Computed values

r²SCAN+U+rVV10 run on tetragonal TiSn2O6 [P4_2/mnm] finished: shear modulus of elasticity = 104 GPa, Young's modulus E = 271 GPa
r²SCAN+rVV10 run on cubic Nb2Ru6B(110) surface [Fm-3m] finished: vacuum work function = 4.29 eV
AMSET without the carriers' screening of phonons (r²SCAN's bands fitted to HSE06's, with spin-orbit coupling) run on BaSn3S4 [Pm] finished: polar optical phonon (POP) fraction of intrinsic hole scattering at 900 K = 95 %, best-to-worst-axis S²σ ratio at 900 K from AMSET, at the hole concentration that maximises the best-axis S²σ = 10.6, (S²σ)_max for hole doping along the highest-PF axis (AMSET, T = 900 K) = 8.7 μW/(cm K²), p-type conductivity at p = 10¹⁹ cm⁻³ and 900 K (AMSET) = 18 S/cm, hole mobility at p = 10¹⁹ cm⁻³ and 900 K (AMSET) = 11 cm² V⁻¹ s⁻¹
r2SCAN run on tetragonal CoZn2 [I4_1/amd] finished: maximum on-site magnetic moment = 1.71 μ_B, magnetization = 0.51 T, absolute spin polarisation at the Fermi level = 33 %, magnetic energy difference ΔE = E_other − EFM (lowest-energy other order) = 38 meV per magnetic atom
r2SCAN run on TiV3B8 [P6/mmm] finished: mass per unit volume = 5.01 g/cm³, E_hull (compound itself excluded from the hull) = 2 meV per atom, E_coh per atom = 6.54 eV/atom, total DOS at the Fermi energy = 0.33 per eV per atom
HSE06 run on pyrochlore Y2Mn2O7 finished: calculated minimum direct energy gap = 2.71 eV
r2SCAN run on tetragonal NdPt3B [P4mm] finished: lowest optical phonon frequency at Γ = 80 cm⁻¹, highest Γ-point phonon frequency without LO–TO splitting = 574 cm⁻¹
r²SCAN+rVV10 run on tetragonal HfNbSn [I4/mmm] finished: bulk modulus B0 = 139 GPa
r2SCAN run on CaCd2Se3 [Cc] finished: shear modulus of elasticity = 10 GPa, Young's modulus E = 27 GPa
r²SCANh run on MgSb2O6 [P42/mnm] (remark: without LO-TO splitting) finished: highest-frequency Γ mode without LO–TO splitting = 823 cm⁻¹
HSE06 run on orthorhombic Sr3In2N4 [Pnna] finished: calculated band-gap energy = 1.75 eV
strained cells' stresses (r²SCAN) run on monoclinic CsAg(SeO4)2 [C2/m] finished: AMSET input longitudinal modulus = 42 GPa
HSE06, on the structure from r²SCAN+U run on monoclinic CaHoV2O6 [Pc] finished: ion-clamped dielectric constant = 5.54
r²SCAN+rVV10 run on tetragonal HgCdSe2 [P-4m2] finished: mass per unit volume = 6.81 g/cm³, E_hull (compound itself excluded from the hull) = 17 meV per atom, E_coh per atom = 2.34 eV/atom
a photodiode's simulation (drift-diffusion, with HSE06's gap and AMSET on r²SCAN's bands) run on tetragonal Ag2MgGeTe4 [I-4], wavelength: 780, thickness: 2000, diameter: 20, bias: 3, gap: HSE06, bands: semilocal finished: photodetector bandwidth = 7.71 GHz, QE at 780 nm = 100 %, bandwidth-efficiency product = 7.71 GHz, J_sat = 409.2 A/cm²
r²SCAN+rVV10 run on monoclinic AgMgInS3 [Cm] finished: E_form = -0.90 eV/atom
r2SCAN run on orthorhombic MnNiP [Pnma] finished: shear modulus of elasticity = 76 GPa, Young's modulus E = 193 GPa
r²SCAN+rVV10 run on monoclinic Ta12WO33(10-1) surface [C2] finished: ionisation energy = 5.59 eV
r²SCAN+rVV10 run on monoclinic Ba3Ga3N5 [C2/c] finished: shear modulus of elasticity = 31 GPa, Young's modulus E = 84 GPa
Boltzmann equation in r²SCAN+U run on CrNbO4 [C2/m] (remark: without scattering by spins) finished: lattice thermal conductivity anisotropy κ_max/κ_min at 300 K (r2SCAN+U, BTE) = 1.65, lowest directional κL at 300 K (r2SCAN+U, phonon BTE) = 17.28 W m⁻¹ K⁻¹, κl,avg at T = 300 K from r²SCAN+U = 21.57 W m⁻¹ K⁻¹
r²SCAN+U run on monoclinic Ba2V3O9 [P2_1] finished: lowest optic-mode frequency ω_opt,min = 45 cm⁻¹
r²SCAN, quasi-harmonic to first order run on monoclinic Hf2Cr2C3 [C2/m] finished: αV/3 at 300 K (r2SCAN) = 5.9 ppm/°C, r2SCAN average linear TEC in the range 300–1000 K = 7.27 ppm/°C, thermodynamic Gruneisen parameter γth at T = 300 K from the r2SCAN meta-GGA = 1.23, thermal pressure coefficient αK_T at 300 K calculated with r²SCAN = 3.25 MPa/K
DD-r²SCANH with spin-orbit coupling run on FeSi-type ruthenium monosilicide [P2_13] finished: calculated band-gap energy = 0.33 eV; vs measured: band gap = 0.26 eV (electrical transport)
r²SCAN, for the best-conducting or the mean polarisation run on orthorhombic ScNiSn [Pnma] (remark: above a zero of ε1 at 1.13 eV that is too damped to count) finished: ħω_p of the lowest plasmon (most conductive polarisation or polarisation average) = 15.44 eV